Calculated properties

compound; symmetry; system; theory; remark; result; experiment
AlBNAs; R3m; under biaxial strain of -1.5% in the (10-10) plane; DFT (PBEsol); -; softest optical mode frequency at q = 0 (negative if unstable) 144.5 1/cm; -
Na4RuPtSb4; C2/m; [010] axis strained uniaxially by +2.25%; r²SCAN+rVV10; -; "DOS within ~0.2 eV of EF 0.339 states/eV per atom; E(ε) − E(0) 2.676 meV atom⁻¹; uniaxial stress (tension positive) 1.353 GPa"; -
GaAlAsSb; P3m1; -; optB88-vdW; -; E_f -0.29 eV per atom; -
Al2AsSb; P3m1; -; GW (G₀W₀@LDA); -; computed VBM–CBM gap 0.58 eV; -
SrCaHf2O6; Fm-3m; -; SCAN; -; E_f -3.67 eV per atom; -
Sn2HfGeSi2N8; Pm; +1.6% biaxial strain in the (001) plane; DFT-LDA; -; "E(ε) − E(0) 5.018 meV atom⁻¹; average in-plane stress (tensile positive) 3.725 GPa"; -
In3Li5O4; C2/m; -; MACE-MPA-0 (machine-learned potential); doubtful: it relaxed to a cell whose proportions differ from the given one's by over 8%; "Voigt–Reuss–Hill shear modulus 19.78 GPa; Young's modulus E in the Hill approximation 52.70 GPa; VRH Poisson's ratio 0.332; polycrystalline P-wave velocity 4.166 km s⁻¹; polycrystalline transverse sound velocity 2.087 km s⁻¹; θD from the mean sound velocity 292.7 K"; -
TiSeTe; -; freestanding sheet; DFT (PBEsol); -; "mean nearest-neighbour distance 2.614 Å; z_max − z_min of the atomic positions 3.391 Å; lattice parameter a 3.537 Å; mean Ti-site bond distance (CN = 6) 2.660 Å"; -
W; -; -; DFT (PBE); -; bulk modulus B 305 GPa; bulk modulus = 311.5 GPa (273 K, adiabatic, from single-crystal elastic constants)
Cd4AlVO8; P2/m; with the lattice vectors of Zn4AlVO8; DFT (PBE); -; "mean nearest-neighbour distance 1.887 Å; average first-shell bond length around the Cd site 2.156 Å"; -
Zr2CN; R-3m; [11-20] axis strained uniaxially by -2.25%; PET-OMAD-S (machine-learned potential); -; cell volume per atom 12.1 Å3/atom; -
GaAlN2; P3m1; P3m1 ordering, 38% unlike pairs; PET-OMAD-S (machine-learned potential); -; cell volume per atom 10.9 Å3/atom; -
MnCoSn2; Fm-3m; -; DFT (PBEsol); not the ground state; magnetic moment 0.68 Bohr magnetons per atom; -
Si5C4Ge; R3m; -; DFT-LDA; -; DOS within ~0.2 eV of EF 0.209 states/eV per atom; -
Pt4GeV; P-6m2; under biaxial strain of -2.4% in the (0001) plane; LAK; -; "spin polarisation near the Fermi level 47.83 %; highest spin magnetic moment among all atomic sites 1.405 μ_B"; -
Ag2SeS; R-3m; -; PET-OMat-S (machine-learned potential); -; "Voigt–Reuss–Hill shear modulus 19.17 GPa; Young's modulus E in the Hill approximation 53.25 GPa; stiffness matrix element C11 102.4 GPa; stiffness matrix element C12 63.40 GPa; stiffness matrix element C13 72.11 GPa; stiffness matrix element C33 98.41 GPa"; -
Rb2ClBr; P4/mmm; under biaxial strain of -1.5% in the (001) plane; DFT (PBE); -; lattice strain perpendicular to the (001) planes 0.446 %; -
Ba3BPO3; P63/mmc; +2% biaxial strain in the (0001) plane, other dimensions held; HSE06@PBE; -; computed lowest direct bandgap 2.479 eV; -
Ag9InSn2; P-6m2; -; DFT (PBE); without LO-TO splitting; highest-frequency Γ mode without LO–TO splitting 152 1/cm; -
Si6C; R3m; [11-20] axis strained uniaxially by -2.25%; PET-OMat-S (machine-learned potential); -; cell volume per atom 17.2 Å3/atom; -
PdNiGe; P4/nmm; +3% biaxial strain in the (001) plane, other dimensions held; DFT (PBE); -; "DOS within ~0.2 eV of EF 0.205 states/eV per atom; E(ε) − E(0) 24.01 meV atom⁻¹; average in-plane stress (tensile positive) 8.528 GPa"; -
cubic Ba2BiTaO6; -; -; DFT (PBEsol); doubtful: it includes the strain energy of another functional's geometry; E_f -2.56 eV per atom; -
SnS; Pnma; -2.4% biaxial strain in (010), no Poisson relaxation; DFT (PBEsol); doubtful; ε(0) 58.2; unstrained SnS (orthorhombic, distorted NaCl, Pnma): static permittivity = 32
BiFeO3; R3c; spins antiparallel between neighbouring (0001) planes; DFT (PBEsol); -; "lattice parameter a 5.544 Å; unit-cell edge length c 13.65 Å; ρ 8.580 g/cm^3; mean nearest-neighbour distance 2.007 Å"; "BiFeO3 (rhombohedral R3c): density = 8.33 g/cm³ (powder, X-ray density, XRD Rietveld); BiFeO3 (rhombohedrally distorted perovskite, R3c): a = 3.965 Å (300 K)"